Crystal; Symmetry; Case; Method; Remark; Result; observed
SnAl₂; Immm, orthorhombic; biaxially strained by +0.8% in the (010) plane; PBE; -; "electronic DOS in a window of about ±0.2 eV centered on the Fermi energy 0.459 states/eV per atom; mean magnitude of the group velocity on the Fermi surface 13.79 10⁵ m/s; average in-plane stress (tensile positive) 0.738 GPa"; -
VReSe₄; -; 2D sheet, lattice fixed to that of VReS₄; LDA; -; electron effective mass 0.50 m_0; -
rutile-type silicon(IV) oxide; -; under +1.5% shear between [110] and [001]; GW (G0W0 from PBE); -; calculated energy band gap 7.85 eV; unstrained SiO2 (P42/mnm): optical gap = 8.75 eV (single crystal, 290 K, optical absorption threshold)
nickeline (NiAs); P63/mmc; +2.25% uniaxial strain along [11-20], other dimensions held; PBE; doubtful; mean magnitude of the group velocity on the Fermi surface 5.113 10⁵ m/s; -
Cs₂ClBr; P4/mmm, tetragonal; biaxially strained by +3% in the (001) plane; HSE06; -; calculated direct band gap 5.756 eV; -
w-boron nitride; P6₃mc, hexagonal; biaxially strained by -1.6% in the (112̄0) plane; PBE; -; mean atomic volume 5.8 Å³/atom; unstrained BN (F-43m): volume = 5.91 Å³/atom (diffraction)
VSnS₄; P3̄m1, trigonal; +1% axial strain in the [11̄00] direction; PBE+D3(BJ); -; "electronic DOS in a window of about ±0.2 eV centered on the Fermi energy 0.325 states/eV per atom; spin polarisation near the Fermi level 89.54 %; max. atomic spin moment m_s 1.101 μB; ΔE vs. the undeformed cell 0.716 meV per atom; uniaxial stress (tension positive) 1.136 GPa"; -
FeBiBr; Pmn2₁, orthorhombic; -; SevenNet-l3i5 (machine-learned potential); without LO-TO splitting; highest phonon wavenumber at q = 0 (without LO–TO splitting) 255 cm⁻¹; -
Hf3ZrSe8; P-4m2; -; SevenNet-0 (machine-learned potential); -; ΔE_f -1.15 eV atom⁻¹; -
W3MoS3Se5; P3m1; -1.2% biaxial strain in the (0001) plane; PBE+D3(BJ); -; electron effective mass 0.57 m_0; -
HfTiS₂Se₂; -; 2D sheet, uniaxial ε = +2.4% along the shortest lattice translation; PBEsol; doubtful: the gap is so narrow that the bands may be crossed or inverted; calculated direct band gap 0.173 eV; -
PI3; P63; -; LDA; -; electron effective mass 0.32 m_0; -